Formula  Symmetry  System  Method  Average volume per atom [Å^3/atom]  experiment
trigonal CuLi$_{2}$ClBr$_{2}$  P3m1, No. 156  -  PBE+D3(BJ)  18.2  -
LiRhPtBi  F-43m  at 3 GPa  DFT-PBEsol  16.0  -
Zn2SSe  P3m1  -1% uniaxial strain along [11-20]  Stillinger-Weber (force field)  21.3  -
monoclinic AlGa$_{5}$As$_{6}$  Cm, No. 8  -  DFT-PBE  23.9  -
orthorhombic Al$_{3}$LuLa$_{2}$O$_{9}$  Cmmm, No. 65  at 6 GPa  DFT-r2SCAN  10.2  -
Ga2AlSbAs2  I-4m2  -  PBEsol+D3(BJ)  24.1  -
monoclinic ZnMg$_{3}$O$_{4}$  C2/c, No. 15  -  rigid-ion Morse (force field)  9.4  -
Fe4Co3Ni  P4/mmm  -  EAM (force field)  11.4  -
tetragonal Al$_{2}$Th$_{3}$  P4/mbm, No. 127  +1.5% biaxial strain in the (001) plane  DFT-r2SCAN  27.9  -
Al3NO3  R-3m  -1% uniaxial strain along [0001]  DFT-PBEsol  9.1  -
hexagonal V$_{2}$SiN$_{2}$S$_{2}$  P$\bar{6}$m2, No. 187  -  DFT-PBEsol  11.3  -
rhombohedral zinc metastannate  R3c, No. 161  -2.4% biaxial strain in the (0001) plane  DFT-PBE  11.4  -
cubic Pt$_{2}$Ni  Fm$\bar{3}$m, No. 225  -  DFT-PBE  16.0  -
tetragonal HfZr$_{3}$O$_{8}$  P$\bar{4}$m2, No. 115  -  MACE-MPA-0 (machine-learned potential)  11.6  -
hexagonal RuZrSi  P$\bar{6}$2m, No. 189  -3% biaxial strain in the (0001) plane  PET-OMAD-S (machine-learned potential)  15.2  unstrained RuZrSi (P-62m): volume 15.78 Å³/atom (diffraction)
ferroelectric lithium tantalate  R3c, No. 161  -1.2% biaxial strain in the (0001) plane  DFT-PBE  10.7  unstrained LiTaO3 (R3c): volume 10.56 Å³/atom (diffraction)
rhombohedral PdCo$_{3}$Si$_{4}$  R3, No. 146  -  PET-OMat-S (machine-learned potential)  11.7  -
rhombohedral Cd$_{2}$SSe  R$\bar{3}$m, No. 166  -  DFT-r2SCAN  21.7  -
tetragonal Li$_{6}$O$_{2}$ClBr  P4/mmm, No. 123  -2% biaxial strain in the (001) plane  DFT-PBEsol  11.5  -
Fe2Ta4S5Se5  Cm  spins alternating (001) planes  PBE+D3(BJ)  19.9  -
cubic TiNiSb  F$\bar{4}$3m, No. 216  -  DFT (LDA)  16.3  volume 16.87 Å³/atom (diffraction)
orthorhombic Sn$_{3}$Si$_{5}$  Cmm2, No. 35  +2% uniaxial strain along [100]  PET-OMat-S (machine-learned potential)  25.9  -
TiAl3  C2/m  -  DFT (LDA)  15.7  -
rhombohedral Al$_{2}$Ga$_{2}$P$_{3}$As  R3m, No. 160  -  DFT-PBE  21.5  -